Computed values

Task: estimate the r²SCAN+rVV10 result for Na substituting for Ba (site 2 of 2) in Ba2HfSe4 (P21/m) (6.25% Na).
Answer: calculated width of the largest electronic gap close to EF 2.371 eV and calculated energy separation between the highest filled and lowest empty states 0.000 eV

Task: estimate the M06-SX result for Ga8Te3Se4S (#1).
Answer: calculated width of the largest electronic gap close to EF 1.199 eV and calculated energy separation between the highest filled and lowest empty states 1.199 eV

Q: What does r²SCAN+rVV10 give for SnZnSeTe (#8)?
A: The calculated width of the largest electronic gap close to EF is 0.432 eV and the calculated energy separation between the highest filled and lowest empty states is 0.432 eV.

Task: estimate the DD-r²SCANH result for Ag-site Ru (Ru_Ag) in stannite-type Ag2ZnSnS4 (1 out of 10) (remark: doubtful).
Answer: calculated width of the largest electronic gap close to EF 0.712 eV and calculated energy separation between the highest filled and lowest empty states 0.712 eV

Task: estimate the HSE06+D3(BJ) result for Se-site As (As_Se) (next to 1 In) in YInSe3 (#160) (1 out of 21).
Answer: calculated width of the largest electronic gap close to EF 1.154 eV and calculated energy separation between the highest filled and lowest empty states 0.000 eV

Task: estimate the vdW-DF-cx result for Si-site B (B_Si) in ZnSiO3 ilmenite (1 out of 8).
Answer: calculated width of the largest electronic gap close to EF 3.561 eV and calculated energy separation between the highest filled and lowest empty states 0.000 eV

Task: estimate the mTASK result for Pb7S5Se2 (R-3m).
Answer: calculated width of the largest electronic gap close to EF 1.519 eV and calculated energy separation between the highest filled and lowest empty states 1.519 eV

Task: estimate the r²SCAN+rVV10 result for Cu-site Pt (Pt_Cu) in SrCu2O4 (#88) (1 out of 8).
Answer: calculated width of the largest electronic gap close to EF 0.486 eV and calculated energy separation between the highest filled and lowest empty states 0.486 eV

Task: estimate the HSE06 result for a neutral Mg-on-Te antisite defect (Mg_Te) (site 4 of 4) in Mg2Zn5Te7 (#44) (28 atoms per supercell).
Answer: calculated width of the largest electronic gap close to EF 1.210 eV and calculated energy separation between the highest filled and lowest empty states 1.210 eV

Task: estimate the HSE06 result for CaMn2SnO6 (#146).
Answer: calculated width of the largest electronic gap close to EF 2.132 eV, calculated energy separation between the highest filled and lowest empty states 2.132 eV and maximum spin magnetic moment on a single atom 4.325 Bohr magnetons

Q: What does HSE06 give for I substituting for Te in Ag2ZnSiTe4 (I-4) (1 in 20) (remark: doubtful)?
A: The calculated width of the largest electronic gap close to EF is 0.764 eV.

Task: estimate the HSE06 result for Mg substituting for In in Fr2AgInCl6 (Fm-3m) (1 in 4).
Answer: calculated width of the largest electronic gap close to EF 2.604 eV, calculated energy separation between the highest filled and lowest empty states 0.000 eV and maximum spin magnetic moment on a single atom 0.093 Bohr magnetons

Q: What does HSEsol give for YScInN3 (#44)?
A: The calculated width of the largest electronic gap close to EF is 2.199 eV and the calculated energy separation between the highest filled and lowest empty states is 2.199 eV.

Q: What does r²SCAN+SOC give for AgCd2GaS4 (#121)?
A: The calculated width of the largest electronic gap close to EF is 1.444 eV and the calculated energy separation between the highest filled and lowest empty states is 1.444 eV.
In the lab, AgCd2GaS4 (Pmn21) shows a band gap of 2.28 eV (single crystal, 297 K, optical absorption edge).

Task: estimate the r²SCAN+rVV10 result for Bi-site Sn (Sn_Bi) (site 2 of 2) in ScBi2InO6 (#146) (1 out of 8) (remark: doubtful).
Answer: calculated width of the largest electronic gap close to EF 1.281 eV

Q: What does HSE06 give for Se-site I (I_Se) in LiAgGa2Se4 (#82) (1 out of 20)?
A: The calculated width of the largest electronic gap close to EF is 2.109 eV and the calculated energy separation between the highest filled and lowest empty states is 0.000 eV.
In experiments on undoped Li0.5Ag0.5GaSe2 (alloy, I-42d), the band gap is 2.2 eV.